Simulation summary

Compound & Space group & System & Functional & Remark & Result & observed \\
\hline
Co2Ni2Pt & I4/mmm, #139 & - & DFT-r2SCAN & - & B0 223 GPa & - \\
SrTiO3 & R-3c, #167 & gap: G0W0, wavelength: 193, thickness: 500 & r2SCAN with independent particles and G0W0's gap, where absorption reaches 1 per μm & 0.33 eV above the gap & photon energy at which the absorption coefficient reaches 1 μm⁻¹ 4.01 eV & - \\
Ir4GaSi3 & R3, #146 & - & a learned potential, on a structure that the potential relaxed and DFT didn't & - & volume of the MLFF-optimized structure without DFT optimization 13.32 Å3/atom; energy of formation ΔEf from a machine-learned interatomic potential at the geometry optimized with that potential rather than DFT -0.525 eV/atom; MLIP energy above competing phases (MLIP-relaxed structure, no DFT relaxation) 99 meV per atom & - \\
zincblende SnSi & - & temperature: 300, mass of: Si, mass: 72.6 & Boltzmann equation in r2SCAN+rVV10, with Si's mass set to 72.6 & - & relative coherence contribution to the lattice thermal conductivity at 300 K (BTE, r2SCAN, one element's mass changed) 0.65 %; 4-phonon to total scattering rate ratio τ_4ph⁻¹/τ_tot⁻¹ for heat-carrying modes with one element's mass rescaled (phonon BTE, r2SCAN, 300 K) 12.9 %; mean free path Λ50 at which the normalized cumulative κ_lat reaches 0.5 (r²SCAN BTE, one element's mass modified, T = 300 K) 448.0 nm; lattice thermal conductivity along the a axis at 300 K from the Boltzmann transport equation in r2SCAN with the atomic mass of one element changed 50.57 W/(m·K); κL along b at 300 K (r2SCAN, phonon BTE, modified mass for one element) 50.57 W/(m·K); r²SCAN Boltzmann transport lattice thermal conductivity κ_lat along c at 300 K with an artificial mass for one element 50.57 W/(m·K) & - \\
Mg2Au(201) surface & P4/nmm, #129 & - & DFT-r2SCAN & - & surface energy γ 0.8 J/m² & - \\
MgTi3N4 & I4/mmm, #139 & - & DFT-r2SCAN & - & a* minus b* in the CIE L*a*b* colour space 10 & - \\
NaAgIn2Se4 & R-3m, #166 & - & r2SCAN+rVV10 & - & net spin moment 0.0 Bohr magnetons per atom & - \\
cubic pyrochlore Y2Ge2O7 & - & temperature: 300 & DFT-r2SCAN & - & κph ∥ c (300 K, BTE, r2SCAN) 7.67 W/(m·K) & - \\
CdZn3Se4 & P21, #4 & - & DFT-HSE06 & - & calculated min. direct gap 2.22 eV; bandgap calculated with spin–orbit coupling (SOC) 2.08 eV & CdZn3Se4 (alloy, F-43m): band gap 2.46 eV (film, 15 K, photoluminescence) \\
Ti2AlGe3 & Amm2, #38 & - & DFT-r2SCAN & - & net spin moment 0.0 Bohr magnetons per atom & - \\
Ta2W3Si10(11-2) surface & C2/m, #12 & - & DFT-r2SCAN & - & vacuum work function 4.8 eV & - \\
AgScS2 & Fd-3m, #227 & - & r2SCAN+rVV10 & - & formation energy ΔEcp relative to the most competing phases 30 meV per atom & - \\
Gd9Ti6NbO28 & R-3m & - & HSE06, on the structure from r2SCAN & - & electronic contribution to the dielectric constant 4.82 & - \\
CaMnNH & P21/m, #11 & - & DFT-r2SCAN & - & B0 82 GPa & - \\
TlCuHfTe3 & P21/m, #11 & temperature: 600, bands: hse06, carriers: electrons, doping: 19 & AMSET without the carriers' screening of phonons (r2SCAN's bands fitted to HSE06's, with spin-orbit coupling) & - & AMSET-calculated electron mobility μe at 600 K 14 cm²/(V s); second-best-axis μn at 600 K computed with AMSET 10 cm²/(V s); ratio of POP to total scattering rate for electrons in the pristine crystal at T = 600 K 97 %; inverse electron lifetime due to polar phonons in the impurity-free crystal at 600 K 195.3 per ps; μn from AMSET at 600 K and 10¹⁹ electrons/cm³ 13 cm²/(V s); electron conductivity σn at 600 K (10¹⁹ electrons/cm³, AMSET) 21 S/cm & - \\
SnGeTe2 & R3m & (10-14) surface & DFT-r2SCAN & - & surface energy γ 0.2 J/m² & - \\
(SF3)(BF4) & P213 & - & rev-vdW-DF2 & - & mass density 2.28 g/cc; formation energy ΔEcp relative to the most competing phases 14 meV per atom & - \\
(NF3)(CF4) & Pc & - & r2SCAN+rVV10 & - & formation energy -1.4 eV/atom & - \\
Sr2HfO4(001) surface & P42/ncm, #138 & - & DFT-r2SCAN & - & surface energy γ 0.9 J/m² & - \\
HgCd2PoTe2 & P3m1, #156 & - & r2SCAN+rVV10 & - & mass density 6.91 g/cc; formation energy ΔEcp relative to the most competing phases 38 meV per atom; cohesive energy 2.13 eV/atom; DOS at the Fermi level 0.00 per eV per atom & - \\
CrSi2-type NbGe2 & - & - & linear response in r2SCAN & - & λep 0.75 & electron–phonon coupling constant 0.51 (by McMillan's formula from the critical temperature, from the heat capacity, on a single crystal) \\
La3B15H2 & I4/mmm, #139 & - & r2SCAN, from the optical spectrum & - & plasma frequency of the conduction electrons 4.22 eV & - \\
Ni4H3 & Cmmm & - & DFT-r2SCAN & - & V/N 7 Å3/atom & - \\
KBaNb2O6 & Fm-3m, #225 & - & DFT-r2SCAN & - & formation energy -3.0 eV/atom & - \\